At the LDA level, the (110) surface of SrCaTe2 in P4/mmm (9.7 Å film) shows a calculated band-gap energy of 1.8 eV. According to r2SCAN, the (110) surface of β-Sn in I41/amd (10.5 Å film) has a calculated band-gap energy of 0.0 eV. Experiment gives bulk Sn (I41/amd) a band gap of 0 eV (a metal, no gap). At the LDA level, BaEuTi₂O₆ in I-42m shows a calculated band-gap energy of 0.0 eV. According to revPBE+D3(BJ), a (111)-oriented L12 Mg₃Sn surface (7.7 Å slab) has a calculated band-gap energy of 0.0 eV. According to PBEsol, a (100)-oriented trirutile MgTa₂O₆ surface (7.1 Å slab) has a calculated band-gap energy of 3.2 eV. When MgTa2O6 (P42/mnm) is measured, the optical gap is 4.28 eV (at an unstated temperature, from the absorption edge in transmission, on a single crystal). At the PBE0 level, Pd₃PtS₄ in Fmmm (remark: doubtful) shows a calculated band-gap energy of 1.6 eV. According to LDA, CaZnBiF in P4/nmm (remark: doubtful: the gap is so narrow that the bands may be crossed or inverted) has a calculated band-gap energy of 0.0 eV. According to HSE06@PBE, SiSn in P-6m2 has a calculated band-gap energy of 0.6 eV. At the PBEsol level, a (101)-oriented CoNiSi₄ surface in P4/mmm (9.3 Å slab) shows a calculated band-gap energy of 0.0 eV. At the PBE0@PBE level, a (11-20)-oriented CdZnS₂ surface in P3m1 (3.9 Å slab) shows a calculated band-gap energy of 4.5 eV. According to optB88-vdW, a (100)-oriented Ti₃NbN₄ surface in I4/mmm (6.4 Å slab) has a calculated band-gap energy of 0.0 eV. According to LDA, a (001) slab of GdSb (thickness ≈ 9 Å, La substituted for the outermost Gd) has a calculated band-gap energy of 0.0 eV. According to HSE06@PBE, the (010) surface of AlNbO4 in Pbcn (16.9 Å film) has a calculated band-gap energy of 4.7 eV. According to HSE06@PBE, a sheet of Sn2SSe3 in Cm (1 layer) has a calculated band-gap energy of 1.5 eV. At the PBE level, a (001)-oriented Ta₂B surface in Pbcn (5.6 Å slab) shows a calculated band-gap energy of 0.0 eV. As measured, bulk Ta2B (C16 (Al2Cu type), I4/mcm) has a band gap of 0 eV (a metal, no gap). According to HSE06@PBE, In₃AlO₆ in R3 has a calculated band-gap energy of 3.3 eV. At the r2SCAN level, a (100)-oriented Sr₂HfZrO₆ surface in I4/m (8.6 Å slab) shows a calculated band-gap energy of 4.2 eV. At the optB88-vdW level, TiNbRu2 in Fm-3m shows a calculated band-gap energy of 0.0 eV. At the HSE06@PBE level, a (110)-oriented Na₂PS₃ surface in C2/m (16.7 Å slab) shows a calculated band-gap energy of 3.9 eV. At the PBE0@PBE level, HfZr₂Se₆ in P-31m shows a calculated band-gap energy of 1.6 eV. At the HSE06@PBE level, a (100)-oriented GeSiO₄ surface in P-42₁m (4.3 Å slab) shows a calculated band-gap energy of 4.9 eV. According to PBE+D3(BJ), a 2D sheet of Cd₂I₃Cl in R-3m (number of layers: 2) has a calculated band-gap energy of 2.1 eV. At the BLYP level, a (110)-oriented HfTaC₂ surface in P4/mmm (4.6 Å slab) shows a calculated band-gap energy of 0.0 eV. According to HSE06@PBE, a (0001) slab of Ge₃N₄ (thickness ≈ 8 Å, Sb substituted for the outermost N) has a calculated band-gap energy of 1.4 eV.